We ran DFT (PBE) on IrPt7 [Cmmm] (-1.5% biaxial strain in the (001) plane) and found that its calculated band gap is 0.00 eV. When Pb₃Si₃N₈ [R3̄m] is calculated with revPBE, the volume is 12.1 Å³ per atom. We ran SevenNet-l3i5+D3(BJ) (machine-learned potential) on ZrGeSi₂O₈ [Imm2] and found that its formation energy is -2.48 eV per atom. We ran r2SCAN meta-GGA on HfZrCN [P1] and found that its density of states within about 0.4 eV of the Fermi level is 0.287 states/eV per atom. When YTaAg3Ga3 [P-4m2] is calculated with DFT (PBEsol), the formation energy is -0.14 eV per atom. We ran DFT-LDA on VMoSe₄ [P6̄m2] (using the TaMoSe₄ cell parameters) and found that its density of states within about 0.2 eV of the Fermi level is 0.278 states/eV per atom, its spin polarisation near the Fermi level is -40.13 % and its largest spin moment on one atom is 0.884 μB. We ran PET-MAD-S 1.6 (machine-learned potential) on hexagonal WC [P6̄m2] (under 8 GPa) and found that its volume is 10.3 Å³ per atom. Experiment gives WC (P-6m2) at ambient pressure a volume of 10.32 Å³/atom (diffraction). We ran PET-OMAD-S (machine-learned potential) on La₂PtAgGe₂ [P6̄m2] and found that its bulk modulus is 79 GPa.